| Formula | Space group | Case | Theory | Remark | Result | observed |
|---|---|---|---|---|---|---|
| Bi3Se2S2 | C2/m, monoclinic | - | r2SCAN+rVV10 | with most of the surface rearranged | elongation of the Wulff polyhedron 1.3; flatness of the crystal's equilibrium form 1.66; largest {hkl} Wulff area fraction 41 %; ⟨γ⟩_Wulff 0.189 J/m2; E_f of a 5 nm nanoparticle -0.243 eV per atom | - |
| AlTaO4 | Pbcn | interstitial F | r2SCAN, against HSE06's band edges | - | donor CTL below the CB minimum 2.44 eV; energy of the defect's acceptor level (E_VBM = 0) 2.52 eV; ionisation energy of the defect's deepest level with respect to the closer band edge 2.44 eV | - |
| LuGa32Al15O72 | P3, trigonal | - | HSE06 | - | calculated E_g^SOC 5.45 eV | - |
| Ag7Cd4PdGe4S16 | P1, triclinic | - | r2SCANh | - | calculated density 4.82 g/cc; ΔE vs. competing phases 36 meV/atom | - |
| KCuTe | P4/nmm, tetragonal | - | r2SCAN+rVV10 | - | mean atomic volume 26.5 Å³/atom | KCuTe (P63/mmc): volume = 28.57 Å³/atom (diffraction) |
| Mg15ZnB144N16 | R3m, rhombohedral | - | r2SCAN | - | mean atomic volume 7.9 Å³/atom | - |
| GdBiS3 | Pnma, orthorhombic | - | r2SCAN+rVV10 | - | electron DOS mass 1.15 m0; valence-band DOS effective mass 1.89 m0; minimum energy separation to the next conduction band for states near the CBM 0.01 eV; effective electron mass m_n* in the direction of lowest mass 0.55 m0; m*_e along the heaviest axis 1.75 m0; abs(E_c↑ − E_c↓) 0.00 eV | - |
| Hf4GaSi | P4/mcc | (100) surface | RPBE | - | ΔE_ads of undissociated N2 at the RPBE level -3.25 eV | - |
| CaFe2O4-type BaLa2O4 | - | - | r2SCAN | - | incompressibility 88 GPa | - |
| La2Cu2Al | P4/mbm | - | r2SCAN+rVV10 | - | shear elastic modulus 19 GPa; Young's modulus 53 GPa | - |
| Sr7MgSn8F48 | Fm-3m | - | r2SCAN0 | - | calculated density 3.25 g/cc; ΔE vs. competing phases 25 meV/atom | - |
| Sr(NO3)2 | Pa-3 | - | r2SCAN | - | optical dielectric constant calculated with r2SCAN 2.47 | electronic permittivity = 2.46 |
| zinc-blende AlP | - | - | DD-r2SCANH | - | E_g^dir − E_g (DD-r2SCANH) 2.08 eV | - |
| Sr2AlWO6 | Fm-3m, cubic | - | r2SCAN | - | mean atomic volume 11.6 Å³/atom | - |
| Pd4CuGa | Cmmm, orthorhombic | - | r2SCAN | - | calculated density 10.97 g/cc; ΔE vs. competing phases -10 meV/atom; cohesive energy per atom 4.25 eV per atom; density of states at the Fermi level 0.33 per eV per atom | - |
| KLiCdO2 | C2/m, monoclinic | - | r2SCAN | - | formation enthalpy -1.49 eV per atom | - |